1. inverse perovskite La$_3$InO: r2SCAN+rVV10 mean atomic volume 25.9 Å³/atom
2. BaGaSiH (P3m1): r2SCAN+rVV10 mean atomic volume 20.5 Å³/atom [lab value: volume = 21.11 Å³/atom (diffraction)]